## monoclinic HfPtTe₄ (P2/m, No. 10)
rev-vdW-DF2 results
cell volume per atom: 28.3 Å3/atom

## monoclinic ordered Al₀.₅In₀.₅N (P2₁/m, No. 11)
r2SCAN+D3(BJ) results
cell volume per atom: 16.0 Å3/atom

## orthorhombic Mg₃S₂Se (Imm2, No. 44)
LDA results
cell volume per atom: 23.6 Å3/atom

## W2IrCo2Si4 (P3m1)
PBEsol results
cell volume per atom: 14.5 Å3/atom

## PbAg2GeO4 (I222)
SevenNet-0 (machine-learned potential) results
cell volume per atom: 15.4 Å3/atom

## orthorhombic BaSr₂MgTe₄ (Imma, No. 74)
r2SCAN results
cell volume per atom: 36.7 Å3/atom

## tetragonal USbBi (P4/nmm, No. 129), biaxial ε_∥ = +2.4%, (100) plane
PBEsol results
cell volume per atom: 27.8 Å3/atom

## tetragonal NdTeF (P4/nmm, No. 129)
SevenNet-l3i5 (machine-learned potential) results
cell volume per atom: 22.7 Å3/atom

## tetragonal Au₅Li₄ (I4/mmm, No. 139)
GAM results
cell volume per atom: 18.3 Å3/atom

## tetragonal Al₃Ag₂Cu₂ (I4mm, No. 107)
r2SCAN results
cell volume per atom: 14.8 Å3/atom

## tetragonal Ti₄O₅ (I4/m, No. 87), +1% strain applied along the [001] axis
r2SCAN results
cell volume per atom: 10.1 Å3/atom

## Ta2Sn (P63/mmc)
SevenNet-0 (machine-learned potential) results
cell volume per atom: 19.3 Å3/atom

## trigonal GePb₈C₃ (P3m1, No. 156)
mBEEF results
cell volume per atom: 27.2 Å3/atom

## orthorhombic C₃H₅Cl₅NNb (Pna2₁, No. 33)
r2SCAN+D3(BJ) results
cell volume per atom: 17.2 Å3/atom
measured: volume 18.20 Å³/atom (293 K, diffraction)

## rhombohedral TaTe₂ (tantalum ditelluride) (R3m, No. 160), at 6 GPa
rVV10 results
cell volume per atom: 25.2 Å3/atom
measured: TaTe2 (C2/m) at ambient pressure: volume 26.32 Å³/atom (diffraction)

## orthorhombic Pb₃CdSSe₃ (Imm2, No. 44), -1% strain applied along the [100] axis
r2SCAN+rVV10 results
cell volume per atom: 26.7 Å3/atom

## rhombohedral ordered PbSi₂.₅Ge₁.₅C₂ (R3m, No. 160), at 1 GPa
PET-OMat-S (machine-learned potential) results
cell volume per atom: 16.8 Å3/atom

## monoclinic La₄AgS₇ (C2/m, No. 12), biaxial ε_∥ = -1.2%, (010) plane
r2SCAN results
cell volume per atom: 24.9 Å3/atom

## orthorhombic Pb₂ZnS₂Se (Cmc2₁, No. 36), biaxial ε_∥ = -1.5%, (001) plane
PET-OMAD-S (machine-learned potential) results
cell volume per atom: 27.4 Å3/atom

## tetragonal Hf₂Ge (I4/mcm, No. 140), biaxial ε_∥ = +1.6%, (110) plane
SevenNet-l3i5 (machine-learned potential) results
cell volume per atom: 19.8 Å3/atom

## rhombohedral Ba₂BiBr (R3̄m, No. 166)
SevenNet-l3i5 (machine-learned potential) results
cell volume per atom: 42.4 Å3/atom

## trigonal Ge₅SnS₅Se (P3m1, No. 156), at 3 GPa
PET-MAD-S 1.6 (machine-learned potential) results
cell volume per atom: 20.6 Å3/atom

## K2NiF4-type distrontium ruthenate, at 10 GPa
PBEsol results
cell volume per atom: 12.6 Å3/atom
measured: Sr2RuO4 (I4/mmm) at ambient pressure: volume 13.60 Å³/atom (diffraction)

## monoclinic CaNi₂O₄ (P2/c, No. 13)
PBE+U results
cell volume per atom: 11.5 Å3/atom

## Cd3CaO4 (Cmmm)
optB88-vdW results
cell volume per atom: 13.6 Å3/atom

## orthorhombic ScGeTe₄ (Cmc2₁, No. 36), at 3 GPa
r2SCAN+rVV10 results
cell volume per atom: 27.3 Å3/atom

## half-Heusler TiNiGe, +1.6% strain applied along the [111] axis
LDA results
cell volume per atom: 14.3 Å3/atom

## cubic MgAu₂Al (Fm3̄m, No. 225)
PET-OMat-S (machine-learned potential) results
cell volume per atom: 17.1 Å3/atom

## triclinic ordered Hf₀.₅Ti₀.₅ZrO (P1, No. 1), at 3 GPa
MACE-MPA-0 (machine-learned potential) results
cell volume per atom: 14.8 Å3/atom

## tetragonal Mg₂LiAlTe₄ (I4̄2m, No. 121)
PBEsol results
cell volume per atom: 31.5 Å3/atom

## orthorhombic Re₅Fe₃ (Cmmm, No. 65)
MACE-MPA-0 (machine-learned potential) results
cell volume per atom: 13.4 Å3/atom

## cubic HfScIr₂ (Fm3̄m, No. 225)
HSE03 results
cell volume per atom: 17.0 Å3/atom